Simulation summary

## Ta2VO6 (P42/mnm), +2% biaxial strain in the (100) plane, other dimensions held
mBEEF results
remark: not the ground state
largest spin moment on one atom: 2.558 μB
energy relative to the unstrained cell: 13.30 meV/atom
mean in-plane stress, positive in tension: 9.008 GPa

## La2VNiO6 (R-3), +1% biaxial strain in the (0001) plane
DFT-HSE06 results
remark: not the ground state
largest spin moment on one atom: 1.697 μB

## SrMnSb2 (P4/nmm), -0.75% biaxial strain in the (001) plane
DFT (LDA) results
largest spin moment on one atom: 3.526 μB
experiment: unstrained SrMnSb2 (orthorhombic Pnma): ordered moment 4 μB (single crystal, for Mn, 80 K, single-crystal neutron diffraction)

## MnScCl5 (No. 15), ferromagnetic alignment
DFT-HSE06 results
largest spin moment on one atom: 4.286 μB

## BiOsCa2O6 (No. 148), ε_biax = -3% in the (0001) plane
LMBJ results
largest spin moment on one atom: 2.448 μB

## Mn2CrBr6 (No. 12)
DFT (LDA) results
largest spin moment on one atom: 4.593 μB

## Fe2I5Br (No. 8), keeping the Ir2I5Br lattice
DFT-HSE06 results
largest spin moment on one atom: 3.980 μB

## MnSb2O6 (No. 162)
DFT-HSE06 results
largest spin moment on one atom: 4.632 μB
experiment: MnSb2O6 (trigonal chiral P321): ordered moment 4.6 μB (for Mn, 2.6 K, neutron powder diffraction)